When gray selenium is calculated with PBE, the calculated min. direct gap is 1.144 eV. In the lab, Se (P3221) shows a smallest direct gap of 1.95 eV (at an unstated temperature).
We ran PBE on InGaPSb in R3m, #160 and found that its cell volume per atom is 28.7 Å³ per atom.
We ran PET-MAD-S 1.6+D3(BJ) (machine-learned potential) on AsSbI6 in R3, #146 and found that its cell volume per atom is 38.8 Å³ per atom.
When FeB-type YPt in Pnma (+2.4% uniaxial strain along [001], other dimensions held) is calculated with PBE, the DOS within ~0.2 eV of EF is 0.624 states/eV per atom.
When La3Ti2N3O4 in I-4m2, #119 is calculated with SevenNet-l3i5 (machine-learned potential), the E_form is -2.53 eV atom⁻¹.
When BaIn2P2 in P6_3/mmc, #194 is calculated with PBE (remark: doubtful: the gap is so narrow that the bands may be inverted), the average electron effective mass is 0.06 m_0.
We ran PBE+D3 on B2NP in Cm (-2.4% uniaxial strain along [001]) and found that its elastic strain energy is 7.053 meV per atom and its applied uniaxial stress (σ > 0 for tension) is -9.369 GPa.
We ran PBEsol on HfFeCoNi in P4mm, #99 and found that its bare c-axis plasma frequency ωp,c is 3.713 eV, its directionally averaged resistivity–mean free path product is 10.09 10⁻¹⁶ Ω m², its ρ0λ within the basal plane is 10.09 10⁻¹⁶ Ω m² and its product of resistivity and electron mean free path along the c direction is 10.09 10⁻¹⁶ Ω m².
We ran PBE on Tb4Ni13C4 in Cmmm and found that its length of lattice vector a is 11.73 Å, its unit-cell parameter b is 11.99 Å and its c-axis lattice parameter is 3.864 Å.
When La2O3 (lanthanum oxide) in Pbcn, #60 is calculated with HSE06@PBE, the calculated min. direct gap is 5.764 eV. Experimentally, La2O3 (C-form, Ia-3) has an optical gap of 5.6 eV (film, onset of strong absorption, UV absorption edge).
We ran PBE on CuAu-ordered Ga2SbAs in P-4m2, #115 (+1% biaxial (001) strain at constant perpendicular cell length) and found that its elastic strain energy is 1.688 meV per atom and its mean biaxial stress (tension positive) is 1.126 GPa.
We ran LDA on Al5InN6 in P4/mmm and found that its average electron effective mass is 0.41 m_0.
When Ge4Si3C3 in R3m, #160 (at 3 GPa) is calculated with rev-vdW-DF2, the cell volume per atom is 15.9 Å³ per atom.
When beta-tin nitride in P6_3/m, #176 is calculated with LDA, the E_form is -0.01 eV atom⁻¹.
When IrPt in Pm-3m, #221 is calculated with r2SCAN, the E_form is 0.42 eV atom⁻¹.
When 2H-silver gallium oxide in P6_3/mmc, #194 (biaxially strained by -2.4% in the (0001) plane) is calculated with PBE+D3, the average electron effective mass is 0.30 m_0.